Simulation summary

Compound  Symmetry  Case  Theory  Remark  Result  lab value
orthorhombic ScPS  Pnma  (103) surface plane  r2SCAN meta-GGA  -  work function 4.5 eV  -
PaIr3B2  P4/mmm  -  r2SCAN meta-GGA  -  volume 15 Å³/atom  -
Si: silicon with 3 As added and 4 Si removed, in charge state +1, structure d410b8  -  -  r2SCAN meta-GGA  -  energy from the start -0.94 eV  -
orthorhombic PrMgSn  Pnma  -  r2SCAN meta-GGA  -  density 5.72 g/cm³; energy above competing phases 21 meV/atom  -
orthorhombic Ca5Y2Se8  Immm  metal: Ca  r2SCAN meta-GGA  -  reduction limit against Ca 0.94 V; capacity for Ca of the first step of reduction 40 mAh/g; oxidation limit against Ca 2.32 V; capacity for Ca of the first step of oxidation 265 mAh/g  -
orthorhombic CsInSiO4  Imm2  -  r2SCAN+rVV10  -  hole mass in the heaviest direction 21.04 mₑ; holes' distance to the next band at their edge 0.16 eV; electrons' least distance to the next band, among the states near their edge 2.31 eV; holes' least distance to the next band, among the states near their edge 0.06 eV; distance from the electrons' edge to the other spin's 0.00 eV; distance from the holes' edge to the other spin's 0.00 eV  -
tetragonal NdVO4  I41/amd  (100) surface plane  r2SCAN meta-GGA  4f levels left out  ionization energy 7.4 eV  -
silicon with gallium and phosphorus concentrations of 10^19.65 and 10^16 cm⁻³ respectively, grown at 1200 °C under a hydrogen partial pressure of 10^−4 bar and post-annealed at 600 °C  -  -  HSE (25% exact exchange in Si, 33% in Ge) defect energies with mass action  -  log10 of the holes per cm³ 19.65; log10 of the solubility per cm³ 20.06; supersaturation -0.226 eV  -
LiYCu2P2  P-3m1  (0001) surface  r2SCAN meta-GGA  -  work function 2.8 eV  -
HgBe2F6  C2/c  -  r2SCAN+rVV10  or more  hole mass in the heaviest direction 50 mₑ  -
H–Si–O–Si–OH dimers  -  -  DFT (PBE)  -  strain and crowding energy -0.09 eV per dimer; ionisation energy 4.59 eV  -
low cristobalite (SiO2)  -  -  HSE06 hybrid DFT  -  calculated band gap 7.6 eV  SiO2 (phase not stated): band gap = 8.8 eV (approximate value)
trigonal Na10Ba2O7  P-3m1  -  r2SCAN meta-GGA  -  density 3.49 g/cm³; energy above competing phases 1 meV/atom; cohesive energy 3.48 eV/atom  -
tetragonal La2OsRhGe2  P-4m2  -  r2SCAN meta-GGA  -  formation energy -0.8 eV/atom  -
monoclinic Ca2HgBr6  C2/m  -  rev-vdW-DF2  -  net magnetic moment 0.0 μB/atom  -
BAs:Be ([Be] = 10^17.7 cm⁻³, growth temperature 900 °C, anion share 1)  -  -  Ours   (r2SCAN)  -  log10 of the holes per cm³ 17.58; acceptor level 0.0464 eV; log10 of the solubility per cm³ 19.52; supersaturation -0.716 eV  -
GeS2-II  -  -  HSE06 hybrid DFT  -  calculated least direct gap 3.84 eV  -
rhombohedral IrPt2B2  R-3m  -  r2SCAN meta-GGA  -  net magnetic moment 0.0 μB/atom  -
orthorhombic ZrBi  Cmcm  (041) surface plane  r2SCAN meta-GGA  -  work function 4.2 eV  -
tetragonal ThOTe  P4/nmm  ion: Cu, by: interstitial, directions: 1  LDA (on a learned potential's structures, which DFT didn't relax again where its forces were small, with any size correction from that potential's own relaxations)  -  migration barrier for interstitial Cu 1.73 eV  -
Ni6InTe2  I4mm  -  r2SCAN+rVV10  -  net magnetic moment 0.0 μB/atom  -
Al3InP2As2/SiGe6Sn (cation first, ε = −1.6% in SiGe6Sn)  -  -  Ours   (r2SCAN)  positive if it keeps its carrier in the second material  valence band offset 1.43 eV  -
alpha-NaOH  Cmcm  -  r2SCAN+rVV10  -  volume 10 Å³/atom  NaOH (P21/m): volume = 10.98 Å³/atom (diffraction)
orthorhombic K4Li2BiSb  Pmma  -  HSE06+D3  -  calculated least direct gap 1.34 eV; density 3.13 g/cm³; energy above competing phases 61 meV/atom  -